Calculations on RbHoCl4 (space group P2/c) with DFT-HSE06 (remark: 4f levels left out) yield a calculated min. direct gap of 6.68 eV.
With r2SCAN+D4, we obtain for MoSI (space group F-43m) a mass density of 6.01 g/cm³ and a formation energy ΔE_cp relative to the most competing phases of -20 meV per atom.
With r2SCAN+U, we obtain for K2NiF4-type Sr2CrO4 a mass density of 5.29 g/cm³ and a formation energy ΔE_cp relative to the most competing phases of 8 meV per atom.
With DFT-PBE, we obtain for Ta2SiO7 (space group P21) a mass density of 6.04 g/cm³, a formation energy ΔE_cp relative to the most competing phases of 13 meV per atom and an E_coh per atom of 7.08 eV atom⁻¹.
With DFT-HSE06, we obtain for Tl2MgSnTe4 (space group I-42m) a net magnetic moment μ of 0.00 μ_B/atom.
Calculations on MgIr2Ga4 (space group P4/mmm) with DFT-r2SCAN yield a ΔH_f of -0.41 eV atom⁻¹.
With DFT-HSE06, we obtain for Ba3Tm2S6 (space group I4/mmm) a mass density of 4.80 g/cm³ and a formation energy ΔE_cp relative to the most competing phases of 87 meV per atom.
Calculations on SbAs3TeS5 (space group P21) with r2SCAN+D4 yield a volume per atom of 26.2 Å³/atom.
Calculations on Be(NH2)Br (space group C2221) with an optimally tuned hybrid (PBE-based) yield an optimally tuned short-range exact-exchange fraction of 47.5 % and a mean-square spread of the Wannier orbital chosen for optimal tuning of 2.14 Å².
Calculations on Li3Er3Sb4 (space group I-43d) with DFT-r2SCAN yield a ΔH_f of -0.80 eV atom⁻¹.
Calculations on LaIn7 (space group P4/mmm) with DFT-r2SCAN yield a net magnetic moment μ of 0.00 μ_B/atom.
With r2SCAN+rVV10, we obtain for LiFeP2S6 (space group C2) a bulk modulus K of 29 GPa.
Calculations on BaCaSi (space group Pnma) with LAK yield a volume per atom of 33.3 Å³/atom.
As measured, Ba2FeWO6 (I4/m) has an ordered moment of 3.49 μB (for Fe, 10 K, neutron powder diffraction). Calculations on Ba2FeWO6 (space group I4/mmm) with r2SCAN+U yield a site magnetic moment (max.) of 3.46 Bohr magnetons, a μ_0M of 0.00 T and an energy of the lowest non-ferromagnetic order relative to the ferromagnetic state of -5 meV per magnetic atom.
With DFT-r2SCAN, we obtain for BaNiTiSeS2 (space group Cmcm) a mass density of 5.17 g/cm³, a formation energy ΔE_cp relative to the most competing phases of 97 meV per atom, an E_coh per atom of 4.80 eV atom⁻¹ and a Fermi-level density of states of 0.22 per eV per atom.
Experimentally, MnCoGe (Pnma) has a saturation moment per atom of 1.29 μB (polycrystal, 2 K, magnetometry to 7 T). Experimentally, MnCoGe (hexagonal Ni2In-type, P63/mmc) has an ordered moment of 2.4 μB (for Mn, NMR). With DFT-r2SCAN, we obtain for MnCoGe (space group Ima2) a site magnetic moment (max.) of 3.49 Bohr magnetons, a μ_0M of 1.31 T, a modulus of the electron spin polarization P(E_F) of 4 % and an energy of the lowest non-ferromagnetic order relative to the ferromagnetic state of 109 meV per magnetic atom.